BiTeCl (space group P63mc) (+4.5% biaxial strain in the (0001) plane) was studied in PBE+D3(BJ) (remark: doubtful), where its mean electronic relative permittivity equals 9.985 and its long-wavelength refractive index (mean over directions) equals 3.160.

Measurements on HfO2 (phase not stated) at ambient pressure find an electronic permittivity of 4 (from refractive index squared) and a refractive index of 1.95 (infrared). Within PBEsol, cubic HfO2 (space group Fm-3m) (at 6 GPa) is found to have a mean electronic relative permittivity of 5.192, a long-wavelength refractive index (mean over directions) of 2.279 and a birefringence (extraordinary less ordinary index) of 0.000.

As measured, unstrained SnS2 (CdI2 type, P-3m1) has a refractive index of 2.72 (single crystal, at 2100 nm, in the basal plane, 300 K, reflectivity). As measured, unstrained SnS2 (P-3m1) has an electronic permittivity of 5.7 (along c). Within PBEsol, cubic SnS<sub>2</sub> (space group Fd-3m) (+2% uniaxial strain along [110], other dimensions held) (remark: doubtful) is found to have a mean electronic relative permittivity of 7.249 and a long-wavelength refractive index (mean over directions) of 2.692.

Measurements on unstrained ZnSe (F-43m) find an electronic permittivity of 5.7. Measurements on unstrained ZnSe (cubic, F-43m) find a refractive index of 2.6 (single crystal, at 633 nm). wurtzite ZnSe (+0.75% biaxial strain in the (0001) plane) was studied in PBEsol (remark: doubtful), where its mean electronic relative permittivity equals 7.265 and its long-wavelength refractive index (mean over directions) equals 2.695.

Within PBE, rhombohedral ordered In<sub>0.5</sub>GaAl<sub>0.5</sub>O<sub>3</sub> (space group R3) is found to have a mean electronic relative permittivity of 4.174, a long-wavelength refractive index (mean over directions) of 2.043 and a birefringence (extraordinary less ordinary index) of -0.032.

Within PBEsol, hexagonal ordered Sn<sub>0.5</sub>Si<sub>0.5</sub>C (space group P6<sub>3</sub>mc) (-0.5% uniaxial strain along [0001]) is found to have a mean electronic relative permittivity of 8.419.

When CsF (Fm-3m) is measured, the electronic permittivity is 2.17 (low temperature) and the refractive index is 1.469 (extrapolated to infinite wavelength, coordination number 6). Within PBE+D3(BJ), CsCl-type CsF is found to have a mean electronic relative permittivity of 2.602, a long-wavelength refractive index (mean over directions) of 1.613 and a birefringence (extraordinary less ordinary index) of 0.000.

tetragonal ordered Cd<sub>0.5</sub>Hg<sub>0.5</sub>Br<sub>2</sub> (space group P-4m2) (-1% biaxial strain in the (001) plane) was studied in PBE+D3(BJ), where its mean electronic relative permittivity equals 4.296 and its long-wavelength refractive index (mean over directions) equals 2.073.